Computed values

| Formula | Space group | Case | Functional | Remark | Result | experiment |
|---|---|---|---|---|---|---|
| MnFePd2 | Pmmm | - | MACE-MPA-0 (machine-learned potential) | not the ground state | polycrystalline shear modulus in the Voigt-Reuss-Hill approximation 63.79 GPa; E<sub>VRH</sub> 168.1 GPa; ν<sub>VRH</sub> 0.317; longitudinal sound velocity v<sub>l</sub> (polycrystalline) 5.079 km/s; polycrystalline transverse sound velocity 2.627 km/s; Debye temperature derived from elastic moduli 358.8 K | - |
| 2H-SiC | P63mc | +1% uniaxial strain along [0001] | DFT-PBE | - | average volume per atom 11 Å^3/atom | unstrained SiC (P63mc): volume = 10.34 Å³/atom (diffraction) |
| Zr6C5 | C2/m | - | rSCAN | - | average DOS within approximately ±0.4 eV of the Fermi level 0.253 states/eV per atom | - |
| titanium molybdenum silicide TiMoSi<sub>4</sub> | F222, no. 22 | +2% strain along [100], no Poisson relaxation | MACE-MPA-0 (machine-learned potential) | - | E(ε) − E(0) 5.729 meV atom⁻¹; σ<sub>uniaxial</sub> (tensile > 0) 6.488 GPa | - |
| platinum telluride Pt<sub>5</sub>Te<sub>4</sub> | P2<sub>1</sub>/c, no. 14 | - | DFT-r2SCAN | - | formation energy from the elements -0.3 eV atom⁻¹ | - |
| Ni4CuSn5 | P4/m | - | DFT-r2SCAN | - | average volume per atom 17 Å^3/atom | - |
| magnesium hafnium oxide MgHf<sub>2</sub>O<sub>5</sub> | Cmcm, no. 63 | - | PBE0@PBE | - | calculated E<sub>g</sub> 7.3 eV | - |
| ZrSiO<sub>4</sub> | P2/c, no. 13 | at 6 GPa | DFT-PBE | - | largest O–ligand distance in the first coordination shell 1.784 Å; change in cell volume -3.432 % | - |
| nickel silicide NiSi | Fm-3m, no. 225 | - | optB86b-vdW | - | formation energy from the elements 0.0 eV atom⁻¹ | NiSi (Pnma): formation enthalpy = -86.3 kJ/mol |
| ordered GaSe<sub>0.5</sub>S<sub>0.5</sub> | P-6m2, no. 187 | - | PET-OMAD-S+D3(BJ) (machine-learned potential) | - | average volume per atom 22 Å^3/atom | - |
| GeSi<sub>2</sub>N<sub>4</sub> | P2<sub>1</sub>/m, no. 11 | ε<sub>biax</sub> = -1.2% in the (001) plane | DFT-PBEsol | - | unit cell dimension a 7.673 Å; b 2.940 Å; length of lattice vector c 7.839 Å; volumetric mass density 3.974 g/cm^3; mean NN distance 1.748 Å; minimum distance from Si to its nearest neighbors 1.730 Å | - |
| yttrium scandium aluminum nitride YSc<sub>2</sub>Al<sub>2</sub>N<sub>5</sub> | R3m, no. 160 | ε<sub>biax</sub> = -1% in the (0001) plane | PET-MAD-S 1.6+D3(BJ) (machine-learned potential) | - | average volume per atom 10 Å^3/atom | - |